Simulation summary

1. BaGa2Te4 in Cccm: HSE computed band-gap energy 1.21 eV
2. C1 Si1 Th3 in Cmcm: r²SCAN computed band-gap energy 0.00 eV
3. Ag1 F6 K1 Zn1 in R3̄m: r²SCAN computed band-gap energy 0.29 eV
4. Fe1 Ge2 Ti5 in Cmcm: GGA-PBEsol computed band-gap energy 0.00 eV
5. delafossite PrCuO₂: r²SCAN (remark: 4f levels left out) computed band-gap energy 2.61 eV
6. La2 N2 U1 in P3̄m1: HSE computed band-gap energy 0.00 eV
7. cubic Lu₂O₃: r²SCAN computed band-gap energy 4.10 eV [measured: band gap 5.5 eV (optical edge)]
8. Cs1 Lu5 Se8 in C2/m: HSE computed band-gap energy 2.37 eV
9. K2NiF4-type Rb₂MgF₄: r²SCAN computed band-gap energy 7.31 eV
10. Bi1 Cs2 O6 Ta1 in Fm3̄m: HSE computed band-gap energy 1.27 eV
11. KCrCl3 in C2/c: r2SCAN+U+rVV10 computed band-gap energy 0.46 eV
12. K1 Nb1 O2 in Cm: HSE computed band-gap energy 1.87 eV
13. C1 Cs1 O4 Pb1 in P1: r²SCAN computed band-gap energy 2.03 eV
14. Cl3 Tl1 in P6₃/m: DD-RSH-CAM with spin-orbit coupling computed band-gap energy 4.16 eV
15. I6 K2 Pd1 in I4/m, start: r²SCAN: GW (G0W0@r2SCAN) computed band-gap energy 1.17 eV
16. Be2 Ca1 N2 in P3̄m1: HSE computed band-gap energy 3.08 eV
17. CsCoF4 in P4/nmm: r2SCAN+U computed band-gap energy 2.82 eV
18. Ca2 Li1 P1 in P6₃/mmc: HSE computed band-gap energy 0.00 eV
19. Br3 In1 Sn1 in Cmcm: HSE computed band-gap energy 2.23 eV
20. CsNaFe2O4 in P21: r²SCAN computed band-gap energy 2.63 eV
21. As1 Fe1 Mn1 Te1 in Pmm2: HSE computed band-gap energy 0.16 eV
22. F6 K1 Sb1 in Ccce: DD-r2SCANH with spin-orbit coupling computed band-gap energy 12.34 eV
23. La2 Pt1 Si3 in Fmmm: r²SCAN computed band-gap energy 0.00 eV
24. Cu2 Se3 Te1 in P6₃cm: HSE computed band-gap energy 1.17 eV